Computed values

According to MACE-MPA-0 (machine-learned potential), GeSi<sub>2</sub> [I-4m2, no. 119] (+1% (001) biaxial strain, out-of-plane dimension fixed) has a min. optical phonon freq. at Γ (imag. as negative) of 105.2 cm^-1.
According to PBE, Ta<sub>2</sub>O<sub>5</sub> [Pmmn, no. 59] (under biaxial strain of +0.75% in the (010) plane) has an electron effective mass of 0.49 mₑ.
According to PBEsol, a 2D sheet of Bi<sub>5</sub>SbTe<sub>9</sub> (in-plane strain: +1%, biaxial) has a ⟨d<sub>NN</sub>⟩ of 3.064 Å, a height difference Δz between the highest and lowest atoms of 7.446 Å, a minimum first-shell distance around Sb of 2.961 Å and a distance from antimony to the furthest atom in its first coordination sphere of 3.193 Å.
According to rVV10, Ge2SSe [Amm2] has a ΔH<sub>f</sub> of -0.30 eV per atom.
Measurements on unstrained K2PdCl4 (P4/mmm) find a volume of 28.77 Å³/atom (diffraction). According to rev-vdW-DF2, K<sub>2</sub>PdCl<sub>4</sub> [P4/mmm, no. 123] (under biaxial strain of +1.5% in the (001) plane) has a volume per atom of 29.2 Å^3/atom.
According to PBE+rVV10L, Sn3PtS8 [P-3m1] (on the lattice of Sn3PtSe8) has a calculated minimum direct energy gap of 0.706 eV.
In experiments on Cu2CoGeS4 (I-42m), the volume is 18.35 Å³/atom (diffraction). According to PET-OMat-S (machine-learned potential), Cu<sub>2</sub>CoGeS<sub>4</sub> [I-42m, no. 121] (remark: not the ground state) has a volume per atom of 18.5 Å^3/atom.
According to PET-OMat-S+D3(BJ) (machine-learned potential), BiSbS<sub>2</sub> [P3m1, no. 156] (+3.6% (0001) biaxial strain, out-of-plane dimension fixed) has a strain energy per atom of 21.67 meV per atom and an average in-plane normal stress (+ tensile, − compressive) of 3.411 GPa.
When unstrained TaC (Fm-3m) is measured, the volume is 11.04 Å³/atom (diffraction). At the PET-MAD-S 1.6 (machine-learned potential) level, rock-salt TaC [Fm-3m] (+1.5% uniaxial strain along [001]) shows a volume per atom of 11.2 Å^3/atom.
At the PBE level, InBN<sub>2</sub> [P3m1, no. 156] (remark: without LO-TO splitting) shows a top zone-centre optical mode of 1182 cm^-1.
In experiments on GaAl2N3 (alloy, P63mc), the band gap is 4.87 eV (film, optical transmittance and reflectance). At the HSE06@PBE level, GaAl<sub>2</sub>N<sub>3</sub> [P3m1, no. 156] (+1% (0001) biaxial strain, out-of-plane dimension fixed) shows a calculated minimum direct energy gap of 3.962 eV.
According to PBE, Mg3ZnO4 [P-43m] (-1.5% biaxial strain in the (001) plane, other dimensions held) has an ε<sub>s</sub> of 6.5.